- BiCrI<sub>6</sub> [C2, monoclinic]: r²SCAN+rVV10 density 5.425 g/cm³, mean distance to the nearest neighbour 2.793 Å, lattice constant a 7.296 Å, lattice constant b 12.67 Å, lattice constant c 7.180 Å, β of the conventional cell 109.4 °
- Ni<sub>2</sub>CuPb [Fm-3m, cubic]: PET-OMat-S (machine-learned potential) volume 14.2 Å³ per atom
- EuCu<sub>4</sub>P<sub>3</sub> [P4/mmm, tetragonal]: PBEsol transverse speed of sound in a polycrystal 2.894 km/s, elastic Debye temperature 394.6 K
- Ni<sub>2</sub>AgCu<sub>2</sub>In [P-6m2, hexagonal]: SevenNet-l3i5 (machine-learned potential) lowest optical phonon at the zone centre (negative if imaginary) -66.11 cm⁻¹
- MgPd<sub>5</sub>Sn [P4/mmm, tetragonal]: rVV10 elastic constant C33 145.2 GPa, elastic constant C44 58.03 GPa, Poisson's ratio (Hill average) 0.360, longitudinal speed of sound in a polycrystal 4.318 km/s, transverse speed of sound in a polycrystal 2.020 km/s, elastic Debye temperature 259.7 K
- Ta<sub>4</sub>TiAl<sub>3</sub> [Fmmm, orthorhombic]: r2SCAN energy of formation -0.20 eV per atom
- Mn<sub>3</sub>Co<sub>4</sub>Pb [P4/mmm, tetragonal]: r2SCAN density 9.764 g/cm³, mean distance to the nearest neighbour 2.515 Å, lattice constant a 5.866 Å, lattice constant c 3.004 Å, mean distance from the Pb site to its 8 nearest neighbours 2.656 Å
- Hf2Pd3Au4 [C2/m], +2.4% uniaxial strain along [010]: r²SCAN+D3(BJ)-ATM calculated band gap 0.00 eV
- KRuAlH6 [P312]: TASK (remark: doubtful) hole mass (harmonic mean over directions) 7.389 m_e
- HfTi<sub>3</sub>O<sub>8</sub> [Immm, orthorhombic], +0.8% axial strain in the [100] direction: r²SCAN+D3(BJ)-ATM volume 10.9 Å³ per atom
- CsKSn<sub>2</sub>As<sub>2</sub> [P3m1, trigonal]: HSEsol mean electron mass 0.12 electron masses
- HfPtGe [Pnma, orthorhombic], (010)-plane biaxial strain: +1%: PBEsol volume 16.7 Å³ per atom
- Ge2SeTe [Pmn21], -1.2% biaxial strain in the (010) plane: r²SCAN+rVV10 energy relative to the unstrained cell 2.231 meV/atom, mean in-plane stress, positive in tension -1.068 GPa
- LaAlTeSe [Pm, monoclinic]: PET-MAD-S 1.6 (machine-learned potential) energy of formation -1.36 eV per atom
- VRu<sub>2</sub>TiN<sub>4</sub> [P3m1, trigonal]: MACE-MPA-0 (machine-learned potential) volume 9.4 Å³ per atom
- AgHF2 [P63/mmc], +1.6% biaxial strain in the (0001) plane: PBEsol calculated band gap 1.39 eV
- Cd<sub>2</sub>Hg<sub>2</sub>SeTe<sub>3</sub> [Fmm2, orthorhombic]: PET-OMAD-S (machine-learned potential) lowest optical phonon at the zone centre (negative if imaginary) 18.95 cm⁻¹
- InAl3AsSb3 [P3m1]: SCAN+rVV10 energy of formation -0.22 eV per atom
- Sr<sub>2</sub>CaNP [Imma, orthorhombic], at the lattice parameters of Sr<sub>2</sub>CaNAs: HSE06 hole mass (harmonic mean over directions) 0.359 m_e
- BaSrPd<sub>2</sub>Rh<sub>4</sub>In<sub>8</sub> [P2/m, monoclinic]: vdW-DF density of states within about 0.4 eV of the Fermi level 0.514 states/eV per atom
- Cd<sub>4</sub>ZnS<sub>5</sub> [I-4m2, tetragonal]: Stillinger-Weber (force field) bulk modulus 66 GPa
- CsKRhF6 [P3m1], +1.5% shear strain between [0001] and [1-100]: HSE06 calculated band gap 2.25 eV
- cubic antiperovskite Ca<sub>3</sub>GeO: B3LYP calculated band gap 1.01 eV [experiment: Ca3GeO (Imma): band gap 0.8 eV (powder, diffuse reflectance)]
- LaRuMnSi2 [I-4m2]: PBEsol lowest optical phonon at the zone centre (negative if imaginary) 143.2 cm⁻¹
- lacunar spinel Nb<sub>4</sub>GaS<sub>8</sub>, under an applied pressure of 4 GPa: TM volume 18.3 Å³ per atom [experiment: Nb4GaS8 (F-43m) at ambient pressure: volume 19.15 Å³/atom (50 K, diffraction)]
- Eu<sub>2</sub>GeN<sub>2</sub>O<sub>2</sub> [P-3m1, trigonal]: PBEsol calculated band gap 0.00 eV
- La<sub>3</sub>Co<sub>7</sub>Pd<sub>2</sub> [R-3m, rhombohedral]: PBEsol+SOC density of states within about 0.4 eV of the Fermi level 1.196 states/eV per atom, largest spin moment on one atom 1.353 μB, largest orbital moment on one atom, in size 0.098 μB
- Pb<sub>2</sub>ZnS<sub>3</sub> [I4/mmm, tetragonal]: HSE06 calculated smallest direct gap 1.865 eV, hole mass (harmonic mean over directions) 0.493 m_e
- Zn<sub>2</sub>LaAuTe<sub>4</sub> [P2/m, monoclinic]: PET-OMat-S (machine-learned potential) volume 28.1 Å³ per atom
- thiogallate-type cadmium aluminum selenide, (001)-plane biaxial strain: +0.8%: PBEsol energy relative to the unstrained cell 0.355 meV/atom, mean in-plane stress, positive in tension 0.318 GPa
- V<sub>6</sub>Cr<sub>5</sub>Zn [Immm, orthorhombic]: r2SCAN energy of formation 0.06 eV per atom
- Pb<sub>5</sub>GeSe<sub>3</sub>S<sub>3</sub> [P4/mmm, tetragonal], at the lattice parameters of Pb<sub>5</sub>SnSe<sub>3</sub>S<sub>3</sub>: HSE06 calculated band gap 0.79 eV